Calculated properties

With r2SCAN+rVV10, we obtain for Mn4HTe2Br3 (space group P3m1) (remark: the magnetic order is undecided) a net moment of 0.00 μB per atom.
With HSE06 fit to orders, we obtain for CrMoO3 (space group P-3) (transition: Néel) a mean-field Néel temperature by the fit to orders in HSE06 of 2413 K and a Curie-Weiss temperature by the fit to orders in HSE06 of -904 K.
Calculations on LaGaTe3 (space group P-1) with r2SCAN+rVV10 yield an energy of formation of -1.12 eV per atom.
With r2SCAN+rVV10, we obtain for SbBr (102) (space group P2_1/m) a surface energy of 0.16 J/m².
Calculations on Zr4PtSi4 (space group P2_1/c) with r²SCAN yield an energy of formation of -0.90 eV per atom.
Calculations on VAg2As2 (space group C2/m) with r2SCAN+rVV10 (remark: the magnetic order is undecided) yield a largest atomic moment of 1.14 μB, a magnetisation of 0.16 T, a size of the spin polarisation at Fermi level of 30 % and a lead of parallel spins over the best other order of 3 meV per magnetic atom.
Calculations on (NO2)2Zr4(NO3)(PO4)2(OH)F10 (space group P1) with GW (G₀W₀@HSE06) yield a calculated band gap of 7.73 eV.
Calculations on La5Sb4P (space group R-3m) with r2SCAN+rVV10 yield an energy of formation of -1.56 eV per atom.
With r²SCAN, we obtain for CsNiO2 (space group I-42d) a net moment of 0.00 μB per atom.
Experiment gives CrB2 (P6/mmm) a density of 5.22 g/cm³ (pycnometry). Calculations on AlB2-type CrB2 (no spin) with r²SCAN yield a density of 5.51 g/cm³, a cohesive energy of 5.51 eV/atom and a states at Fermi level of 0.766 per eV per atom.
When CoPt (CuAu type, P4/mmm) is measured, the saturation moment per atom is 1 μB (0 K, ordered state). With r²SCAN, we obtain for CoPt (space group P6_3/mmc) a net moment of 1.16 μB per atom.
With r2SCAN+rVV10, we obtain for Zn3O2S (space group P3) an energy of formation of -1.40 eV per atom.
Measurements on BiCrO3 (C2/c) find a volume of 11.77 Å³/atom (80 K, diffraction). Calculations on BiCrO3 (space group R3c) with r2SCAN+rVV10 yield a volume of 11.8 Å³ per atom.
With r²SCAN, we obtain for Nb3N4 (space group Pnnm) a net moment of 0.00 μB per atom.
Calculations on Fe3ScO6 (space group R32) with HSE yield an energy of formation of -2.22 eV per atom.
With r2SCANh, we obtain for FeRhO3 (space group P63/mmc) a volume of 10.6 Å³ per atom.